Simulation summary

Ga2Mn7O6 in C2/m | GGA-PBEsol | V/N 10.9 Å^3/atom
Pb2GeCdTe4 in Cmmm | GGA-PBEsol | V/N 30.1 Å^3/atom
Rh2Nb in Fd-3m | PET-OMat-S (machine-learned potential) | V/N 15.7 Å^3/atom
CuPtRhTi in Pmmm, at 3 GPa | HSE | V/N 13.6 Å^3/atom
CrRh5 in Cmmm | GGA-PBEsol | V/N 13.3 Å^3/atom
Tl12Mn in Im-3 | GGA-PBEsol | V/N 27.4 Å^3/atom
CrCo2Ge in P4/mmm, -0.8% biaxial strain in the (110) plane | r²SCAN | V/N 11.5 Å^3/atom
SnCuPd2 in Fm-3m | r²SCAN+rVV10 | V/N 15.3 Å^3/atom
Rh2Ta in C2/m | r²SCAN | V/N 15.1 Å^3/atom
delta′-dititanium nitride, +0.75% biaxial strain in the (110) plane | PET-OMAD-S (machine-learned potential) | V/N 12.4 Å^3/atom [experimental value: unstrained Ti2N (I41/amd): volume = 12.58 Å³/atom (diffraction)]
MoHf4CN4 in I4mm | r²SCAN | V/N 11.4 Å^3/atom
FeCsSb in P4/nmm, at 2 GPa | mBEEF | V/N 30.0 Å^3/atom